Calculated properties

Task: estimate the MACE-MPA-0 (machine-learned potential) result for K2Zn3N2Te (space group P6/mmm).
Answer: B0 38 GPa

Q: What does PET-OMat-S+D3(BJ) (machine-learned potential) give for Mg2AsI (space group R3m)?
A: The B0 is 26 GPa.

When TiO2 (phase not stated) is measured, the bulk modulus is 214 GPa.
Task: estimate the rigid-ion Morse (force field) result for TiO2(B) (remark: doubtful: it relaxed to a cell whose proportions differ from the given one's by over 8%).
Answer: B0 120 GPa

Q: What does MACE-MPA-0 (machine-learned potential) give for Na2LaLuS4 (space group C2/m)?
A: The B0 is 38 GPa.

As measured, ZrN (Fm-3m) has a bulk modulus of 248 GPa.
Q: What does PBEsol give for ZrN (space group P6_3/mmc)?
A: The B0 is 244 GPa.

Experimentally, VB2 (P6/mmm) has a bulk modulus of 262 GPa (high-pressure X-ray diffraction).
Q: What does PBEsol give for AlB2-type VB2 (space group P6/mmm)?
A: The B0 is 300 GPa.

Q: What does GFN1-xTB (tight binding) give for In3P2As (space group Cm)?
A: The B0 is 62 GPa.

Q: What does PBE give for AlInN2 (space group P4/mmm)?
A: The B0 is 196 GPa.

As measured, ZnTe (cubic ZnS type, F-43m) has a bulk modulus of 51 GPa (mean cation polyhedral modulus, equals crystal's by symmetry).
Task: estimate the bond-order (force field) result for hexagonal ZnTe (space group P6_3mc).
Answer: B0 59 GPa

Task: estimate the rVV10 result for GeBiSbTe4 (space group R-3m).
Answer: B0 36 GPa

Q: What does PBEsol give for TiMoN (space group P3m1)?
A: The B0 is 246 GPa.

Q: What does MACE-MPA-0 (machine-learned potential) give for Mg4CdS5 (space group R3m)?
A: The B0 is 55 GPa.

Task: estimate the r²SCAN result for inverse perovskite LiBaH3.
Answer: B0 39 GPa

Experiment gives Rh (Fm-3m) a bulk modulus of 270 GPa (fcc).
Q: What does r²SCAN give for face-centered cubic Rh?
A: The B0 is 283 GPa.

Task: estimate the MACE-MPA-0 (machine-learned potential) result for BaSrNb2O6 (space group P4/mmm).
Answer: B0 163 GPa

Task: estimate the SevenNet-0 (machine-learned potential) result for Ag2ZnSnS4 (space group Pmn2_1).
Answer: B0 50 GPa